Ni$_2$B (dinickel boride) (I4/mcm, No. 140) | LAK | a-axis length: 4.989 Å | c-axis length: 4.274 Å [measured: a = 4.991, c = 4.247 Å (C16)]
Os$_4$LaSb$_{12}$ (Im$\bar{3}$, No. 204) | vdW-DF2 | magnetization M: 0.00 μB/atom
palladium cobaltate delafossite | r²SCAN+D4 | a-axis length: 2.817 Å | c-axis length: 17.722 Å [measured: a = 2.83, c = 17.745 Å (3R delafossite, powder X-ray diffraction)]
CrSc$_3$O$_6$ (R$\bar{3}$, No. 148) | BLYP | ΔE$_f$: -3.31 eV/atom
zircon-type ytterbium orthovanadate | AM05 | a-axis length: 7.072 Å | c-axis length: 6.212 Å [measured: a = 7.043, c = 6.247 Å (powder)]
Co$_3$CeB$_2$ (P6/mmm, No. 191) | BLYP | volume per atom: 11.6 Å^3/atom [measured: volume = 11.23 Å³/atom (diffraction)]
CuCdSe$_2$O$_6$ (P2$_1$/c, No. 14) | rVV10 | volume per atom: 14.6 Å^3/atom [measured: volume = 14.13 Å³/atom (293 K, diffraction)]
K$_2$CeP$_2$O$_8$ (I4$_1$/amd, No. 141) | r²SCAN+D3 | ΔE$_f$: -2.81 eV/atom
tetragonal iron telluride | DFT-r2SCAN | volume per atom: 26.7 Å^3/atom [measured: FeTe (P63/mmc): volume = 17.67 Å³/atom (diffraction)]
monazite-type strontium selenate | DFT-HSE06 | a-axis length: 6.910 Å | b: 7.390 Å | c-axis length: 8.674 Å | lattice angle β: 126.72 ° [measured: b = 7.34 Å (single crystal, single-crystal X-ray diffraction, on the paper's own axes)]
ZrCl4 (P2/c) | PBE+D3 | volume per atom: 27.8 Å^3/atom [measured: volume = 27.82 Å³/atom (diffraction)]
hexagonal rhenium diboride | BEEF-vdW | a-axis length: 2.910 Å | c-axis length: 7.505 Å [measured: a = 2.899 Å (hexagonal ReB2, synchrotron powder XRD)]
MnSiO$_3$ (manganese metasilicate) (P2$_1$/c, No. 14) | HSEsol | ΔE$_f$: -2.62 eV/atom [measured: MnSiO3 (P-1): formation enthalpy = -1320.9 kJ/mol, or -2.738 eV/atom (298 K)]
BiCsGeS$_4$ (P2$_1$/c, No. 14) | DFT-HSE06 | a-axis length: 6.715 Å | b: 7.075 Å | c-axis length: 19.462 Å | lattice angle β: 111.89 °
strontianite (SrCO3) (Pnma) | vdW-DF2 | elastic stiffness c33: 95.0 GPa | elastic stiffness c44: 33.2 GPa | elastic stiffness c66: 25.3 GPa
UO (uranium monoxide) (Fm$\bar{3}$m, No. 225) | rVV10 | volume per atom: 15.0 Å^3/atom [measured: volume = 14.89 Å³/atom (diffraction)]
C15 Laves phase Ir$_2$Ce | PBE0 | ΔE$_f$: -0.87 eV/atom
hexagonal cerium(III) oxide | DFT-HSE06 | calculated energy band gap: 2.91 eV [measured: optical gap = 2.4 eV (at an unstated temperature, on a single crystal)]
B2 RuTi (Pm$\bar{3}$m, No. 221) | revPBE | volume per atom: 14.8 Å^3/atom [measured: volume = 14.42 Å³/atom (diffraction)]
EuO (Fm-3m) | rVV10 | calculated energy band gap: 0.00 eV [measured: optical gap = 1.12 eV (fcc, 4f7 to 5d t2g gap)]
FeK$_2$Ge$_3$Se$_8$ (P2$_1$, No. 4) | PBE0 | magnetization M: 0.00 μB/atom
YB6 (Pm-3m) | BLYP | ΔE$_f$: -0.43 eV/atom
rutile iridium oxide | HSE06+D3 | a-axis length: 4.463 Å | c-axis length: 3.132 Å [measured: a = 4.497, c = 3.142 Å (powder X-ray diffraction)]
AlB2-type CrB2 (P6/mmm) | HSEsol | B$_0$: 259 GPa [measured: bulk modulus = 228 GPa]